{"formula": "Bi2Si3S9", "sg": "P63/m", "xc": "DFT-r2SCAN", "cell volume per atom [Å³/atom]": 26.7}
{"formula": "CsK3Sc4Te8", "sg": "Imm2", "xc": "PET-OMat-S (machine-learned potential)", "cell volume per atom [Å³/atom]": 34.0}
{"formula": "GaAlN2", "sg": "Pna21", "xc": "DFT-r2SCAN", "cell volume per atom [Å³/atom]": 10.9}
{"formula": "MnFeCo3Ni2Pd", "sg": "P-1, triclinic", "xc": "DFT-PBEsol", "cell volume per atom [Å³/atom]": 11.3}
{"formula": "ordered Al2Sn0.5Ge0.5Te", "sg": "I-4, tetragonal", "xc": "DFT-HSE06", "cell volume per atom [Å³/atom]": 28.5}
{"formula": "Sc2Mn3Zn2Cd2", "sg": "Fmm2, orthorhombic", "xc": "DFT-PBEsol", "cell volume per atom [Å³/atom]": 15.3}
{"formula": "Sc6Ni3PtCu6", "sg": "P-6", "xc": "PET-OMat-S (machine-learned potential)", "cell volume per atom [Å³/atom]": 16.2}
{"formula": "ScPtCu", "sg": "I4mm, tetragonal", "xc": "PET-OMat-S (machine-learned potential)", "cell volume per atom [Å³/atom]": 16.2}
{"formula": "fluorite-type TiH2", "lab value": "volume = 7.42 Å³/atom (diffraction)", "xc": "DFT-PBEsol", "cell volume per atom [Å³/atom]": 7.0}
{"formula": "LaRuGe", "sg": "P4/nmm, tetragonal", "xc": "CHGNet 0.3.0 (machine-learned potential)", "cell volume per atom [Å³/atom]": 22.1}
{"formula": "Mg2Zr2Zn", "sg": "I4/mmm, tetragonal", "xc": "MACE-MPA-0 (machine-learned potential)", "cell volume per atom [Å³/atom]": 20.6}
{"formula": "CsCaHClF", "sg": "Pmmm, orthorhombic", "xc": "vdW-DF-cx", "cell volume per atom [Å³/atom]": 23.6}
{"formula": "Y3PdAl5", "sg": "P-62m, hexagonal", "xc": "MACE-MPA-0 (machine-learned potential)", "cell volume per atom [Å³/atom]": 20.9}
{"formula": "ZrTi2MoGe2", "sg": "P4mm, tetragonal", "xc": "PET-MAD-S 1.6 (machine-learned potential)", "cell volume per atom [Å³/atom]": 16.7}
{"formula": "Hf2CrN3", "sg": "I4/mmm", "xc": "PET-OMat-S (machine-learned potential)", "cell volume per atom [Å³/atom]": 11.0}
{"formula": "Ni2AuIn2", "sg": "P4/mbm", "xc": "PET-OMat-S (machine-learned potential)", "cell volume per atom [Å³/atom]": 16.5}